At the DFT-r2SCAN level, MgBe3S2Te2 (space group Amm2) shows a lowest zone-centre optic mode frequency (negative when imaginary) of 61.92 1/cm.

At the PET-OMat-S+D3(BJ) (machine-learned potential) level, 3R-MoSSe (+1.5% biaxial strain parallel to (0001)) shows a volume per atom of 18.9 Å3/atom.

According to MACE-MPA-0 (machine-learned potential), Mg2HgSTe2 (space group Imm2) (remark: without LO-TO splitting) has an ω_max(Γ) of 286 1/cm.

At the DFT-r2SCAN level, AlGa3Sb3P (space group R3m) shows a volume per atom of 26.6 Å3/atom.

At the DFT-r2SCAN level, B2Al4AsSb5 (space group P3m1) (+4.5% shear strain between [0001] and [1-100]) shows a lowest zone-centre optic mode frequency (negative when imaginary) of 34.24 1/cm.

According to DFT-PBEsol, rock-salt SrO (space group Fm-3m) (at 12 GPa) (remark: without LO-TO splitting) has an ω_max(Γ) of 267 1/cm. Measurements on SrO (Fm-3m) at ambient pressure find a highest zone-centre phonon of 227 cm⁻¹ (infrared dielectric response).

According to BLYP, Cs2GaCl5 (space group I4mm) has a formation energy of -1.66 eV/atom.

According to DFT-HSE06, CsRbMg2Bi2 (space group P4mm) (remark: without LO-TO splitting) has an ω_max(Γ) of 243 1/cm.

According to DFT-r2SCAN, CuO (space group P42/mmc) (+4.5% biaxial strain parallel to (100)) has a c-axis length of 5.353 Å, a ρ of 5.863 g/cm3, a ⟨d_NN⟩ of 1.956 Å, a shortest O nearest-neighbour distance of 1.937 Å, a longest O–neighbour distance in the first coordination sphere of 2.013 Å and a (100) out-of-plane strain of -3.902 %. When unstrained CuO (C2/c) is measured, the density is 6.4 g/cm³ (293 to 298 K).

At the BLYP level, SrCoO6I (space group P312) shows a harmonic mean of the directional hole effective masses of 3.285 mₑ, a Hill-averaged shear modulus G_H of 43.83 GPa, an isotropic Young's modulus in the Voigt–Reuss–Hill (VRH) scheme of 112.1 GPa, a c11 of 184.6 GPa and a c12 of 74.55 GPa.

At the DFT-r2SCAN level, Zr2Ti3VO2 (space group Imm2) (under uniaxial strain of -2.4% in the [010] direction) shows a lattice constant a of 4.646 Å, a unit-cell parameter b of 5.822 Å, a c-axis length of 8.388 Å, a ρ of 5.986 g/cm3, a ⟨d_NN⟩ of 2.127 Å and a shortest Zr nearest-neighbour distance of 2.323 Å.

At the DFT-r2SCAN level, Cs2N3I (space group P4/mbm) shows a max. Γ phonon freq. (computed cell) of 2092 1/cm.

According to HSEsol, ScAgCd2 (space group Fm-3m) (-0.8% biaxial strain in the (111) plane) has a calculated band gap of 0.00 eV.

According to r2SCAN+D3(BJ), CaCdF2Cl2 (space group P2/m) has a ρ of 3.695 g/cm3, a ⟨d_NN⟩ of 2.390 Å, a lattice constant a of 6.799 Å, a unit-cell parameter b of 3.882 Å, a c-axis length of 9.195 Å and an interaxial angle β in the conventional cell of 104.5 degrees.

At the PET-OMat-S (machine-learned potential) level, ZnAu (space group R-3m) (2 + 2 superlattice) shows a volume per atom of 16.7 Å3/atom. Experiment gives ZnAu (Pm-3m) a volume of 15.48 Å³/atom (diffraction).

According to Stillinger-Weber (force field), Cd3Zn4Se7 (space group R3m) (+2% biaxial strain parallel to (0001)) has an E_strain of 7.977 meV/atom and an average in-plane normal stress (+ tensile, − compressive) of 2.533 GPa.